Computed values

Q: What does PET-MAD-S 1.6 (machine-learned potential) give for niobium monoarsenide (space group P6₃/mmc)?
A: The average volume per atom is 18 Å³/atom.
Measurements on NbAs (I41md) find a volume of 17.39 Å³/atom (diffraction).

Q: What does PBEsol give for GaInAs₂ (space group P3m1) (+0.75% (112̄0) biaxial strain)?
A: The elastic strain energy is 0.929 meV/atom and the average in-plane stress (tensile positive) is 0.892 GPa.

Q: What does SevenNet-l3i5 (machine-learned potential) give for NbHfP (space group Pnma)?
A: The E_form is -0.9 eV/atom.

Task: estimate the r2SCAN result for PtSnS₂Se₂ (space group P3m1) (shear strain of +2.25% between the [112̄0] and [0001] directions).
Answer: computed band gap Eg 0.2 eV

Q: What does PW91 give for a sheet of BSb?
A: The E_vac − E_CBM is 4.2 eV.

Task: estimate the PET-OMat-S+D3(BJ) (machine-learned potential) result for Al₆GaAs₇ (space group I4̄m2).
Answer: E_form -0.4 eV/atom

Task: estimate the MACE-MPA-0 (machine-learned potential) result for Al₃GaN₄ (space group P3m1) (-1.5% (0001) biaxial strain).
Answer: elastic strain energy 6.816 meV/atom and average in-plane stress (tensile positive) -6.867 GPa

Q: What does SevenNet-0 (machine-learned potential) give for Nb₅MoN₆ (space group Cmmm)?
A: The B0 is 307 GPa.